Computed values

At the r2SCAN level, Sr₃CaHg₄O₈ (space group Pm) shows a ρ of 8.232 g/cm^3, an average distance from each atom to its closest neighbor of 2.283 angstrom, an a-axis lattice constant of 6.206 angstrom, a b-axis lattice constant of 3.398 angstrom, a c-axis lattice parameter of 11.80 angstrom and a lattice angle β of the conventional cell of 90.14 °.

At the optB88-vdW level, Pb2Zn3S5 (space group R3m) (at 6 GPa) shows a volume of 23.2 Å3/atom.

At the PET-OMat-S (machine-learned potential) level, BaCuPb₂ (space group Cmcm) shows a volume of 30.5 Å3/atom.

According to HSE06, Y₄CoRh₅Sn₄ (space group Pm) (remark: doubtful: it includes the strain energy of another functional's geometry) has a formation enthalpy of -0.89 eV/atom.

According to rMS-RPBEl, TaNbNiAl (space group F4̄3m) (on the lattice of TaMoNiAl) has a D(E) averaged from about 0.2 eV below to about 0.2 eV above EF of 1.310 states/eV per atom, an average Fermi velocity of 2.347 10⁵ m/s and a maximum spin magnetic moment on a single atom of 0.002 μ_B.

At the r2SCAN+D3(BJ) level, auric chloride (AuCl₃) (space group P2₁/c) (+2% biaxial strain in the (001) plane) shows a maximum first-shell bond length around gold of 2.356 angstrom and a strain component in the direction normal to (001) of -2.140 %.

As measured, HfPt (Pm-3m) has a volume of 16.85 Å³/atom (diffraction). According to PET-OMat-S (machine-learned potential), HfPt (space group Pmma) has a volume of 18.4 Å3/atom.

At the LDA level, Nb₄Mn₄Ni₄Al₃Ga (space group P4̄3m) shows a volume of 12.7 Å3/atom.

At the PBEsol level, Ru₂TaVO₈ (space group Imm2) (-1.2% biaxial strain in the (010) plane) shows a volume of 10.2 Å3/atom.

At the BEEF-vdW level, TiMnCo₆ (space group P4/mmm) (remark: doubtful) shows a D(E) averaged from about 0.2 eV below to about 0.2 eV above EF of 1.383 states/eV per atom, a near-EF spin polarization of -39.85 % and a maximum spin magnetic moment on a single atom of 2.868 μ_B.

According to r2SCAN, rutile ruthenium oxide (+6.75% shear strain between [100] and [001]) has a D(E) averaged from about 0.2 eV below to about 0.2 eV above EF of 0.516 states/eV per atom, a strain energy per atom of 18.03 meV per atom and a shear stress component of 8.198 GPa.

According to r2SCAN+rVV10, WPtS₃Se (space group Pm) has a reflectivity R(λ = 589 nm) of 37.81 %, a 589 nm refractive index of 2.753, an extinction coefficient κ (λ = 589 nm) of 1.903, a 193 nm refractive index of 1.930 and an extinction coefficient κ (λ = 193 nm) of 1.765.